dinickel boride in I4/mcm, +2% biaxial strain in the (001) plane, other dimensions held / PET-MAD-S 1.6 (machine-learned potential) (remark: without LO-TO splitting) / highest zone-center phonon frequency: 439 cm-1
La5Nb2O12 in C2/m / DFT-PBEsol (remark: without LO-TO splitting) / highest zone-center phonon frequency: 699 cm-1
MgSrSb in I4/mmm / SOGGA (remark: without LO-TO splitting) / highest zone-center phonon frequency: 230 cm-1
ordered Mo0.5W0.5Ge2 in Cmmm, at 9 GPa / DFT-PBEsol (remark: without LO-TO splitting) / highest zone-center phonon frequency: 288 cm-1
C16 NiZr2, +0.75% uniaxial strain along [110] / PET-OMat-S (machine-learned potential) (remark: without LO-TO splitting) / highest zone-center phonon frequency: 205 cm-1
In2O3 in R-3, +0.75% shear strain between [11-20] and [1-100] / DFT-r2SCAN (remark: without LO-TO splitting) / highest zone-center phonon frequency: 611 cm-1; vs lab value: unstrained In2O3 (cubic bixbyite, Ia-3): highest zone-centre phonon = 636.2 cm⁻¹ (single crystal, 10 K, Raman spectroscopy)
TiNi2Si2 in I4/mmm, at 10 GPa / SevenNet-0 (machine-learned potential) (remark: without LO-TO splitting) / highest zone-center phonon frequency: 593 cm-1
ZnHg2Cd2Se5 in Cm, +1.5% biaxial strain in the (001) plane, other dimensions held / DFT-r2SCAN (remark: without LO-TO splitting) / highest zone-center phonon frequency: 196 cm-1